| formula | symmetry | case | theory | remark | result | observed |
|---|---|---|---|---|---|---|
| Hf$_2$CS | R3m, #160 | - | r2SCAN | - | volume per atom 14.8 Å3/atom | - |
| Ga₂InAlAs₃Sb | No. 38 | - | r2SCAN | - | average nearest-neighbor distance around Al (CN = 4) 2.538 angstrom | - |
| Nb$_3$Pd | Pm$\bar{3}$n, #223 | - | PET-OMat-S (machine-learned potential) | - | minimum optical phonon frequency ω$_{min}$ at the Γ point (imaginary modes negative) 99.67 cm-1 | - |
| Ba$_2$CdIn$_2$O$_6$ | C2/m, #12 | - | MACE-MPA-0 (machine-learned potential) | - | volume per atom 18.5 Å3/atom | - |
| LuAsS$_2$ | Cm, #8 | - | LDA | - | harmonic mean of the directional hole effective masses 0.886 m_e | - |
| TiRhCu | I4mm, #107 | - | HSE06 | doubtful: it includes the strain energy of another functional's geometry | enthalpy of formation -0.61 eV per atom | - |
| Rb$_2$K$_2$Sr$_3$CaBi$_4$ | Fmm2, #42 | in the Rb$_2$K$_2$Sr$_3$CaSb$_4$ lattice | r2SCAN+D3(BJ) | - | calculated direct gap E$_g$,dir 1.354 eV | - |
| KAgCl$_2$ | R$\bar{3}$m, #166 | - | rSCAN | - | calculated band gap 3.92 eV | - |
| H$_2$InCl$_5$ | P1, #1 | - | rVV10 | - | minimum optical phonon frequency ω$_{min}$ at the Γ point (imaginary modes negative) 50.89 cm-1 | - |
| Sc$_2$CoIn | Cmmm, #65 | - | HSE06 | doubtful: it relaxed to a cell whose proportions differ from the given one's by over 8% | volume per atom 19.5 Å3/atom | - |
| MgAgP | P4/nmm, #129 | - | HSE06 | without LO-TO splitting | highest optical phonon frequency at Γ 333 cm-1 | - |
| CoIr$_2$Si$_6$ | P$\bar{3}$m1, #164 | - | r2SCAN | - | volume per atom 14.3 Å3/atom | - |
| CrAl$_5$ | P6$_3$22, #182 | in the MoAl$_5$ lattice | r2SCAN | - | average nearest-neighbor distance 2.733 angstrom; mean bond length between the Cr site and its 12 nearest neighbours 2.770 angstrom | - |
| In$_2$Ga$_2$NSb$_3$ | P3m1, #156 | sheared by +1.2% between the [11$\bar{2}$0] and [0001] axes | PBEsol | - | density of states within about 0.2 eV of the Fermi energy 0.196 states/eV per atom; energy relative to the unstrained structure 0.242 meV atom⁻¹; shear stress τ 0.248 GPa | - |
| 2H-MoTe2 | P63/mmc | +1% uniaxial strain along [11-20] | r2SCAN+rVV10 | - | minimum optical phonon frequency ω$_{min}$ at the Γ point (imaginary modes negative) 23.28 cm-1; lattice thermal conductivity (κ$_{xx}$ + κ$_{yy}$ + κ$_{zz}$)/3 at 300 K 18.54 W/(m·K); phonon thermal conductivity κ$_{ph}$ in the plane normal to c at 300 K 26.65 W/(m·K); mean κ$_{lat}$ of the monoisotopic crystal at T = 300 K 19.85 W/(m·K) | unstrained MoTe2 (P63/mmc): thermal conductivity 2.5 W/(m K) (single crystal, along c, 300 K, TDTR), thermal conductivity 19 W/(m K) (single crystal, in the basal plane, 300 K, beam-offset TDTR) |
| HfSTe | C2/m, #12 | - | r2SCAN+rVV10 | - | volume per atom 28.0 Å3/atom | - |
| PtSi$_2$ | Fm$\bar{3}$m, #225 | - | PBEsol | - | density of states within about 0.2 eV of the Fermi energy 0.297 states/eV per atom; mean Fermi speed 6.537 10⁵ m/s; unscreened plasma energy averaged over polarisation directions 5.135 eV; ⟨ρλ⟩ (orientational average) 15.40 10⁻¹⁶ Ω m² | - |
| LaAuO | P4/nmm, #129 | - | HSE06 | - | calculated direct gap E$_g$,dir 0.752 eV; harmonic mean of the directional hole effective masses 0.528 m_e; Hill-averaged shear modulus G$_H$ 21.90 GPa; VRH-averaged elastic modulus E 59.88 GPa; C$_{11}$ 124.2 GPa; C$_{12}$ 48.73 GPa | - |
| RbAuS | Cmcm, #63 | in the KAuS lattice | DD-RSH-CAM | - | calculated direct gap E$_g$,dir 4.034 eV | - |
| VMo | Cmmm, #65 | - | HSE06 | - | density of states within about 0.4 eV of the Fermi energy 0.727 states/eV per atom | - |
| RbAlO$_2$ | I$\bar{4}$2d, #122 | - | r2SCAN+D3(BJ) | - | static dielectric constant 8.5 | - |
| HfTiMoCu | P4mm | - | rSCAN | doubtful: it includes the strain energy of another functional's geometry | enthalpy of formation -0.12 eV per atom | - |
| LiSr$_2$CuO$_4$ | P4/mmm, #123 | - | M11-L | - | m$_e$* 1.16 m_e | - |
| Zr$_2$PdZn | P4/mmm, #123 | - | r2SCAN | - | density of states within about 0.2 eV of the Fermi energy 0.774 states/eV per atom; mean Fermi speed 3.578 10⁵ m/s; unscreened plasma energy averaged over polarisation directions 4.453 eV; ħω_p,c 4.716 eV; ⟨ρλ⟩ (orientational average) 10.97 10⁻¹⁶ Ω m²; ρλ figure of merit for basal-plane transport 12.12 10⁻¹⁶ Ω m² | - |